Benchmark for CaZn2P2 (P-3m1)

Lattice constant c
- calculated, HSEsol: 6.756 Å
- calculated, HSE06+D3: 6.68 Å
- calculated, r²SCANh: 6.813 Å
- calculated, AM05: 6.723 Å
- calculated, revPBE+D3: 6.659 Å
- calculated, vdW-DF-cx: 6.73 Å
- calculated, hybrid DFT (HSE06): 6.824 Å
- calculated, DFT (r2SCAN): 6.818 Å
- calculated, DFT (PBEsol): 6.733 Å
- calculated, r²SCAN-L: 6.789 Å
- calculated, PBE0: 6.82 Å
- calculated, BLYP: 6.984 Å
- calculated, DFT-LDA: 6.643 Å
- calculated, DFT (PBE): 6.836 Å
- lab: 6.836 Å (CaAl2Si2 type, X-ray diffraction)

Volume
- calculated, DFT (r2SCAN): 19 Å³/atom
- calculated, revPBE+D3: 18.08 Å³/atom
- calculated, DFT (PBEsol): 18.53 Å³/atom
- calculated, PET-OMAD-S (machine-learned potential): 18.5 Å³/atom
- calculated, PBE0: 19.24 Å³/atom
- calculated, optB88-vdW: 19.23 Å³/atom
- calculated, PET-MAD-S 1.6 (machine-learned potential): 19.04 Å³/atom
- calculated, rVV10: 19.5 Å³/atom
- calculated, HSE06+D3: 18.28 Å³/atom
- calculated, DFT (PBE): 19.35 Å³/atom
- calculated, hybrid DFT (HSE06): 19.28 Å³/atom
- calculated, RPBE: 20.04 Å³/atom
- calculated, DFT-LDA: 17.86 Å³/atom
- calculated, revPBE: 19.86 Å³/atom
- lab: 19.31 Å³/atom (diffraction)

Lattice thermal conductivity at 300 K
- calculated, DFT (PBEsol): 6.831 W/(m K)
- calculated, Boltzmann equation in r²SCAN+rVV10: 7.09 W/(m K)
- calculated, DFT (r2SCAN): 6.3 W/(m K)
- calculated, PET-OMat-S (machine-learned potential): 4.917 W/(m K)
- calculated, Boltzmann equation in PET-MAD, on a structure that the potential relaxed and DFT didn't, by the Boltzmann equation in a learned potential: 6.55 W/(m K)
- calculated, PET-MAD-S 1.6 (machine-learned potential): 6.42 W/(m K)
- calculated, PET-OMAD-S (machine-learned potential): 5.665 W/(m K)
- calculated, Boltzmann equation in r²SCAN: 6.33 W/(m K)
- calculated, PET-MAD-S 1.6+D3(BJ) (machine-learned potential): 7.395 W/(m K)
- lab: 3.3 W/(m K) (thermal conductivity, 295 K, experimental lattice thermal conductivity)

Lattice constant a
- calculated, DFT (PBE): 4.042 Å
- calculated, SCAN: 4.002 Å
- calculated, DFT-LDA: 3.939 Å
- calculated, hybrid DFT (HSE06): 4.037 Å
- calculated, AM05: 3.986 Å
- calculated, revPBE: 4.075 Å
- calculated, LAK: 4.059 Å
- calculated, DFT (PBEsol): 3.986 Å
- calculated, PBE0: 4.036 Å
- calculated, vdW-DF-cx: 3.997 Å
- calculated, B3LYP: 4.088 Å
- calculated, vdW-DF2: 4.135 Å
- calculated, r²SCAN-L: 4.012 Å
- calculated, r²SCAN+D4: 4 Å
- lab: 4.038 Å (trigonal P-3m1 Zintl phase, powder X-ray diffraction refinement)